We ran r2SCAN+rVV10 on YFeB2O6 in R-3 (remark: not the ground state) and found that its average volume per atom is 10.3 A^3/atom. When AgHg2GaS4 in I-42m (+1% biaxial strain in the (001) plane) is calculated with DFT-PBEsol, the average volume per atom is 23.2 A^3/atom. When Ba2Cu2ZnO2Se2 in I4/mmm is calculated with DFT (r2SCAN), the average volume per atom is 18.5 A^3/atom. We ran PET-MAD-S 1.6 (machine-learned potential) on Al2Sn2Se3S in Fmm2 and found that its average volume per atom is 25.9 A^3/atom. We ran DFT-PBEsol on La2ScSnN in P4/mmm and found that its average volume per atom is 23.1 A^3/atom. We ran DFT-PBEsol on GdFe2 in Fd-3m (remark: not the ground state) and found that its average volume per atom is 15.0 A^3/atom. When WPtNi in I4mm is calculated with HSEsol, the average volume per atom is 13.3 A^3/atom. We ran DFT (r2SCAN) on zinc blende cadmium sulfide (+1% uniaxial strain along [001]) and found that its average volume per atom is 25.5 A^3/atom. Experimentally, unstrained CdS (F-43m) has a volume of 24.81 Å³/atom (diffraction). When ordered Sn0.4Si0.6 in Imm2 is calculated with optB88-vdW, the average volume per atom is 26.4 A^3/atom. We ran PET-MAD-S 1.6 (machine-learned potential) on SnPb3 in P-4m2 and found that its average volume per atom is 39.8 A^3/atom. When SrZrAs2O8 in C2/m is calculated with MACE-MPA-0 (machine-learned potential), the average volume per atom is 15.9 A^3/atom. When NbAu2 in P6/mmm is calculated with MS-PBEl, the average volume per atom is 16.9 A^3/atom. In the lab, it shows a volume of 16.89 Å³/atom (diffraction).